Computed values

When Pb on the Bi site (PbBi) in BaCuBiTe3 (#2) (1 in 6) is calculated with DFT (r2SCAN), the unit-cell parameter a is 4.427 Å, the b-axis length is 9.727 Å, the c-axis length is 9.828 Å, the mean dopant–neighbour distance over the 6 closest atoms is 3.218 Å and the atomic volume change ΔΩ/Ω0 is 0.696 %. When K2ZnGe2O6 (#20) is calculated with DFT (r2SCAN), the unit-cell parameter a is 6.374 Å, the b-axis length is 9.806 Å and the c-axis length is 10.83 Å. When Ni substituting for Zn (site 4 of 5) in Sr2PtZn7 (C222) (1 in 21) is calculated with DFT (r2SCAN), the unit-cell parameter a is 5.989 Å, the b-axis length is 6.117 Å, the c-axis length is 10.72 Å, the mean dopant–neighbour distance over the 5 closest atoms is 2.420 Å and the atomic volume change ΔΩ/Ω0 is -0.508 %. When HfRuGa (#189) is calculated with DFT (r2SCAN), the unit-cell parameter a is 7.034 Å, the c-axis length is 3.367 Å, the theoretical density is 12.06 g/cm³, the average nearest-neighbour interatomic distance is 2.599 Å and the minimum nearest-neighbour distance is 2.483 Å. We ran DFT (r2SCAN) on Ag2HgBr4 (I-42m) and found that its unit-cell parameter a is 6.077 Å, its c-axis length is 12.18 Å, its theoretical density is 5.433 g/cm³, its average nearest-neighbour interatomic distance is 2.674 Å and its minimum nearest-neighbour distance is 2.664 Å. We ran DFT (r2SCAN) on Co7Al (Fm-3m) and found that its unit-cell parameter a is 7.086 Å. When Zr2Co2Sn (Cmmm) is calculated with DFT (r2SCAN), the unit-cell parameter a is 3.961 Å, the b-axis length is 13.46 Å, the c-axis length is 3.269 Å, the theoretical density is 7.986 g/cm³, the average nearest-neighbour interatomic distance is 2.583 Å and the minimum nearest-neighbour distance is 2.553 Å. When tungsten diphosphide (WP2) (#36) is calculated with DFT (r2SCAN), the unit-cell parameter a is 3.182 Å, the b-axis length is 11.17 Å and the c-axis length is 4.991 Å. Experimentally, it has a = 3.165, b = 11.16, c = 4.973 Å (diffraction, on the paper's own axes). We ran hybrid DFT (HSE06) on P on the S site (PS) (next to 2 S) in KTlS3 (#9) (1 in 24) and found that its unit-cell parameter a is 7.290 Å, its b-axis length is 10.36 Å, its c-axis length is 7.421 Å, its mean dopant–neighbour distance over the 2 closest atoms is 2.068 Å and its atomic volume change ΔΩ/Ω0 is 0.481 %. We ran DFT (PBEsol) on Fe3Co2Pt4Ni (Pmm2) and found that its unit-cell parameter a is 2.650 Å, its b-axis length is 3.659 Å, its c-axis length is 13.17 Å, its theoretical density is 14.62 g/cm³, its average nearest-neighbour interatomic distance is 2.557 Å and its minimum nearest-neighbour distance is 2.420 Å. When Y on the Yb site (YYb) (site 1 of 3) in Yb7Au3 (#186) (1 in 28) is calculated with DFT (r2SCAN), the unit-cell parameter a is 10.13 Å, the c-axis length is 6.396 Å, the mean dopant–neighbour distance over the 3 closest atoms is 2.921 Å and the atomic volume change ΔΩ/Ω0 is 0.074 %. We ran DFT (r2SCAN) on Y3SnTe2 (#12) and found that its unit-cell parameter a is 7.582 Å, its b-axis length is 13.20 Å and its c-axis length is 4.396 Å. We ran DFT (PBEsol) on Cs2NpBr6 (#225) and found that its unit-cell parameter a is 10.96 Å. As measured, it has a = 11.082 Å (diffraction). When Nb on the La site (NbLa) in anti-ThCr2Si2-type La2BiO2 (25% Nb) is calculated with DFT (r2SCAN), the unit-cell parameter a is 4.013 Å, the c-axis length is 12.94 Å, the mean dopant–neighbour distance over the 4 closest atoms is 2.019 Å and the atomic volume change ΔΩ/Ω0 is -12.02 %. We ran DFT (PBEsol) on Pb substituting for Sc in ScGa2AlN4 (Pm) (1 in 4) and found that its unit-cell parameter a is 5.268 Å, its b-axis length is 3.234 Å, its c-axis length is 5.659 Å, its mean dopant–neighbour distance over the 4 closest atoms is 2.264 Å and its atomic volume change ΔΩ/Ω0 is 1.976 %. We ran DFT (r2SCAN) on F on the O site (FO) (site 1 of 2) in FrRbO4 (#12) (1 in 16) and found that its unit-cell parameter a is 8.109 Å, its b-axis length is 4.298 Å, its c-axis length is 8.503 Å, its avg. dopant–NN distance is 1.490 Å and its atomic volume change ΔΩ/Ω0 is 1.125 %. When PdAu3Cu2In3 (P-62m) is calculated with DFT (r2SCAN), the unit-cell parameter a is 7.627 Å, the c-axis length is 3.084 Å, the theoretical density is 12.49 g/cm³, the average nearest-neighbour interatomic distance is 2.746 Å and the minimum nearest-neighbour distance is 2.710 Å. We ran DFT (r2SCAN) on CrCoPt2 (#139) (remark: not the ground state) and found that its unit-cell parameter a is 3.850 Å, its c-axis length is 7.458 Å, its theoretical density is 15.06 g/cm³, its average nearest-neighbour interatomic distance is 2.680 Å and its minimum nearest-neighbour distance is 2.680 Å. When Bi on the Te site (BiTe) (site 1 of 3) in ordered W0.75Mo0.25S1.25Te0.75 (#156) (1 in 9) is calculated with r²SCAN+rVV10, the unit-cell parameter a is 3.283 Å, the c-axis length is 26.52 Å, the mean dopant–neighbour distance over the 3 closest atoms is 2.895 Å and the atomic volume change ΔΩ/Ω0 is 0.016 %. When Ga2Sn2Bi (#139) is calculated with DFT (r2SCAN), the unit-cell parameter a is 3.921 Å and the c-axis length is 16.33 Å. When ordered In0.25Ga0.75Te0.5Se0.5 (#160) is calculated with r²SCAN+D3(BJ), the unit-cell parameter a is 3.975 Å and the c-axis length is 50.07 Å. We ran DFT (r2SCAN) on YAu4Ag2 (#139) and found that its unit-cell parameter a is 7.114 Å, its c-axis length is 5.359 Å, its theoretical density is 13.38 g/cm³, its average nearest-neighbour interatomic distance is 2.807 Å and its average bond length from Y to its 12 closest atoms is 3.238 Å. We ran DFT (r2SCAN) on Si on the B site (SiB) in CdB2GeO6 (#148) (1 in 8) and found that its unit-cell parameter a is 4.736 Å, its c-axis length is 15.54 Å, its mean dopant–neighbour distance over the 3 closest atoms is 1.668 Å and its atomic volume change ΔΩ/Ω0 is 3.807 %. We ran DFT (r2SCAN) on Hf on the Ti site (HfTi) (next to 3 Al, 12 Mn and 1 Ti) in Ti3Mn8Al (#156) (1 in 9) and found that its unit-cell parameter a is 4.692 Å, its c-axis length is 7.753 Å, its mean dopant–neighbour distance over the 16 closest atoms is 2.821 Å and its atomic volume change ΔΩ/Ω0 is 0.995 %.